Calculated properties

orthorhombic ordered AlP$_{0.75}$As$_{0.25}$ (space group Amm2), substitutional Pb impurity at the Al site ($\mathrm{Pb_{Al}}$) (next to 1 As and 3 P), 1 out of 16 by GGA-PBE -> computed largest energy gap near the Fermi level 0.931 eV, computed gap between the highest occupied and lowest unoccupied levels 0.000 eV
Ga3AlP4 (space group P3m1), neutral Al-on-Ga antisite (site 3 of 3), 32-atom cell by HSE06@PBE -> computed largest energy gap near the Fermi level 2.220 eV, computed gap between the highest occupied and lowest unoccupied levels 2.220 eV
tetragonal ordered In$_{0.5}$Al$_{0.5}$Sb (space group P-4m2), (001) biaxial strain, ε$_∥$ = -2.25% by HSE06@PBE (remark: doubtful: the step to a band edge, which was taken from another method's bands, may not hold here) -> computed largest energy gap near the Fermi level 1.199 eV, computed gap between the highest occupied and lowest unoccupied levels 1.199 eV
monoclinic ordered Ga$_{0.5}$Al$_{1.5}$NP (space group Pm) by GGA-PBE -> computed largest energy gap near the Fermi level 0.644 eV, computed gap between the highest occupied and lowest unoccupied levels 0.644 eV
trigonal AlBNP (space group P3m1), substitutional Ge impurity at the Al site ($\mathrm{Ge_{Al}}$), 1 out of 9 by PBE+D3(BJ) (remark: doubtful) -> computed largest energy gap near the Fermi level 0.843 eV
omeiite (OsAs$_2$) (space group Pnnm) by GGA-PBEsol -> computed largest energy gap near the Fermi level 0.658 eV, computed gap between the highest occupied and lowest unoccupied levels 0.658 eV [observed: band gap = 0.9 eV (powder, 300 K, optical reflectance)]
monoclinic ordered Ga$_{0.4}$Al$_{0.6}$P$_{0.4}$As$_{0.6}$ (space group Cm), neutral As vacancy ($\mathrm{V_{As}}$) (site 2 of 3), simulation box of 30 atoms by HSE06@PBE -> computed largest energy gap near the Fermi level 1.012 eV, computed gap between the highest occupied and lowest unoccupied levels 0.477 eV, total spin magnetic moment of the cell 1 Bohr magnetons, maximum site-projected spin moment 0.157 Bohr magnetons
Ge3N4 (space group I-43d) by PBEsol0 -> computed largest energy gap near the Fermi level 3.676 eV, computed gap between the highest occupied and lowest unoccupied levels 3.676 eV